## chalcopyrite GaAgS₂ [I4̄2d, #122], +1.5% axial strain along [001] at fixed cross-section
N12 results
lowest zone-centre optic mode frequency (negative when imaginary): 46.05 cm^-1
mean clamped-ion dielectric constant: 6.364
n_avg (long-wavelength limit, mean over directions): 2.523
observed: unstrained GaAgS2 (I-42d): electronic permittivity 5.7 (optical reflectivity); unstrained GaAgS2 (chalcopyrite, I-42d): refractive index 2.4

## Rh₃Nb₂W [P4/mmm, #123]
SevenNet-l3i5 (machine-learned potential) results
lowest zone-centre optic mode frequency (negative when imaginary): 44.25 cm^-1

## WTi₄ [R3̄m, #166]
PET-OMat-S (machine-learned potential) results
lowest zone-centre optic mode frequency (negative when imaginary): 34.92 cm^-1

## Y₂Cl₃I₃ [P6̄, #174]
r2SCAN meta-GGA results
remark: doubtful: it relaxed to a cell whose proportions differ from the given one's by over 8%
lowest zone-centre optic mode frequency (negative when imaginary): 32.12 cm^-1
mean clamped-ion dielectric constant: 3.750
n_avg (long-wavelength limit, mean over directions): 1.937
extraordinary minus ordinary refractive index: 0.254

## VRuCoSi3 [R3m]
SevenNet-0 (machine-learned potential) results
lowest zone-centre optic mode frequency (negative when imaginary): 68.19 cm^-1

## WLiRbO₄ [I4̄, #82], -1.2% strain applied along the [001] axis
DFT (PBEsol) results
lowest zone-centre optic mode frequency (negative when imaginary): 71.89 cm^-1

## V₄N₃ [I4/mmm, #139]
DFT (PBEsol) results
lowest zone-centre optic mode frequency (negative when imaginary): 148.0 cm^-1

## Zn₄AuZr [P6/mmm, #191], biaxially strained by -0.8% in the (112̄0) plane
r2SCAN meta-GGA results
lowest zone-centre optic mode frequency (negative when imaginary): 70.52 cm^-1

## WAl₂O₆ [P3̄1m, #162], under 7.5 GPa
DFT (PBEsol) results
lowest zone-centre optic mode frequency (negative when imaginary): 263.3 cm^-1
directionally averaged lattice thermal conductivity κ_L at room temperature: 30.73 W m-1 K-1
κ_lat ⊥ c at room temperature: 29.08 W m-1 K-1
phonon thermal conductivity along the c-axis at room temperature: 34.02 W m-1 K-1
average lattice thermal conductivity of the isotopically pure crystal at room temperature: 31.12 W m-1 K-1

## PtNbS₂Se₂ [P3̄m1, #164]
HSE06+D3(BJ) results
lowest zone-centre optic mode frequency (negative when imaginary): 40.03 cm^-1

## Cu₂PtSc [P4/mmm, #123], under 10 GPa
HSE06 hybrid DFT results
lowest zone-centre optic mode frequency (negative when imaginary): 131.3 cm^-1

## AlRh₂Si₂ [P3̄m1, #164]
HISS results
lowest zone-centre optic mode frequency (negative when imaginary): 165.4 cm^-1

## Ba2ZrTiO6 [Fm-3m]
DFT (PBEsol) results
lowest zone-centre optic mode frequency (negative when imaginary): 109.6 cm^-1
mean clamped-ion dielectric constant: 5.675
n_avg (long-wavelength limit, mean over directions): 2.382
extraordinary minus ordinary refractive index: 0.000

## PtSnS₄ [P3̄m1, #164]
PET-OMat-S+D3(BJ) (machine-learned potential) results
lowest zone-centre optic mode frequency (negative when imaginary): 37.69 cm^-1

## SnGe₅C₂ [Cmm2, #35], under 6 GPa
GFN1-xTB (tight binding) results
remark: doubtful: it relaxed to a cell whose proportions differ from the given one's by over 8%
lowest zone-centre optic mode frequency (negative when imaginary): 44.26 cm^-1

## hexagonal SnTi₃
GAM results
lowest zone-centre optic mode frequency (negative when imaginary): 102.6 cm^-1

## AuSr₂ [Pnnm, #58], biaxially strained by +1.2% in the (010) plane
HSE06 hybrid DFT results
lowest zone-centre optic mode frequency (negative when imaginary): 27.22 cm^-1

## stannite Cu2HgSnSe4 [I-42m], +1.5% uniaxial strain along [110]
DFT (PBEsol) results
lowest zone-centre optic mode frequency (negative when imaginary): 35.53 cm^-1

## CuY₂Ge [Amm2, #38]
HSE06 hybrid DFT results
lowest zone-centre optic mode frequency (negative when imaginary): 110.0 cm^-1

## Cd3Zn2S3Se2 [R3m]
DFT (PBEsol) results
lowest zone-centre optic mode frequency (negative when imaginary): 29.08 cm^-1

## ScLuLa₆O₂ [Fm3̄m, #225], biaxially strained by +1% in the (001) plane
MACE-MPA-0 (machine-learned potential) results
lowest zone-centre optic mode frequency (negative when imaginary): -28.06 cm^-1

## InB3N4 [Pm]
r2SCAN meta-GGA results
lowest zone-centre optic mode frequency (negative when imaginary): 141.4 cm^-1

## Mg6IrRh2Cu3 [C2/m]
PET-OMAD-S (machine-learned potential) results
lowest zone-centre optic mode frequency (negative when imaginary): 43.78 cm^-1

## TiTaN [P4/nmm, #129]
MACE-MPA-0 (machine-learned potential) results
lowest zone-centre optic mode frequency (negative when imaginary): 64.55 cm^-1

## TiNb₂SiC₄ [P3m1, #156], +0.8% strain applied along the [112̄0] axis
DFT (PBEsol) results
lowest zone-centre optic mode frequency (negative when imaginary): 87.60 cm^-1

## In₂O₃ [P6₃/mmc, #194]
BLYP results
lowest zone-centre optic mode frequency (negative when imaginary): 56.40 cm^-1

## Si5C [P3m1], at 2 GPa
MACE-MPA-0 (machine-learned potential) results
lowest zone-centre optic mode frequency (negative when imaginary): 92.65 cm^-1

## TaCsN₂ [Fd3̄m, #227], with the lattice vectors of CsVN₂
r2SCAN meta-GGA results
lowest zone-centre optic mode frequency (negative when imaginary): -332.9 cm^-1

## AlZnFe₃Ca [P2/m, #10]
DFT (PBEsol) results
lowest zone-centre optic mode frequency (negative when imaginary): 137.0 cm^-1

## Zr₄C₅ [I4/m, #87]
MACE-MPA-0 (machine-learned potential) results
lowest zone-centre optic mode frequency (negative when imaginary): 107.7 cm^-1

## Sc₂S₂Se [Immm, #71]
DFT-LDA results
lowest zone-centre optic mode frequency (negative when imaginary): 70.35 cm^-1

## Al₂CuMo [P4/mmm, #123]
SevenNet-l3i5 (machine-learned potential) results
lowest zone-centre optic mode frequency (negative when imaginary): 140.4 cm^-1